Calculated properties

Compound & Space group & System & experiment & Theory & Formation enthalpy [eV atom⁻¹] \\
\hline
NaLiMn2O5 & P-1 & - & - & r²SCAN+U & -2.0 \\
Rb3Mn2Sb2F13 & C2/m & - & - & r²SCAN+U & -2.8 \\
Li2V2O5(SO4) & Cc & spin polarisation off & - & r²SCAN+U & -2.1 \\
Fr2FeF7 & I4/mmm & - & - & r²SCAN+U & -2.3 \\
Ba3N2(CN2)2 & C2/m & - & - & r²SCANh & -0.9 \\
Sc3MgNi2Si4 & Cm & - & - & r²SCAN & -0.7 \\
RbHgOBr & Pmma & - & - & PBE & -1.0 \\
CsTlO2 & Pbca & - & - & r²SCAN+rVV10 & -1.1 \\
Ti2NiSb6 & I4/m & - & - & r²SCAN & -0.2 \\
Cs3IO4 & Imm2 & - & - & r²SCAN+rVV10 & -1.3 \\
SrThF6 & P-6m2 & - & - & PBE0 & -4.2 \\
LTON (LaTiO2N) & P212121 & - & - & HSE06+D3 & -2.9 \\
VCo2Ga5 & P42/m & - & - & r²SCAN & -0.1 \\
Sr2BeP2 & Ibam & - & - & LAK & -1.0 \\
spinel ZnSc2Se4 & - & - & - & HSE06+D3 & -1.6 \\
Ba(OH)F·H2O & Pmc21 & - & - & r²SCAN+rVV10 & -2.1 \\
CsLiBeCl4 & Ama2 & - & - & PBE & -1.8 \\
CsCo2Cl5 & P31m & - & - & r²SCAN+U+rVV10 & -1.4 \\
B2 ScMg & Pm-3m & no spin & - & r²SCAN & 0.0 \\
Li2ReO3 & C2/m & - & - & r²SCAN & -2.0 \\
Ba2AuGe3 & Fmmm & - & - & r²SCAN & -0.7 \\
BiTaO3S & Cmcm & - & - & r²SCAN & -2.0 \\
Mg3Pt & P63/mmc & - & Mg3Pt (P63cm): formation enthalpy -215.6 kJ/mol (powder, 298 K, solution calorimetry) & r²SCAN & -0.6 \\
Ta3OsIrB2 & Amm2 & - & - & PBE & -0.6 \\
CsV2HS2 & P4/mmm & - & - & r²SCAN+rVV10 & -1.1 \\
MnH2CPO6 & C2/m & - & - & r²SCAN+U & -1.8 \\
Li3Ni2O5 & C2 & - & - & r²SCAN+U & -1.5 \\
V2O2(SO4)3 & C2 & - & - & r²SCAN+U+rVV10 & -1.7 \\
ScHfZrCl7 & C2 & - & - & r²SCAN+rVV10 & -2.2 \\
MgZnBe4N4 & P2/m & - & - & HSEsol & -1.0 \\
NaGeBr3 & Cmc21 & - & - & r²SCAN+rVV10 & -1.0 \\
sodium tetrathioantimonate (Na3SbS4) & I-43m & - & - & r²SCAN & -0.9 \\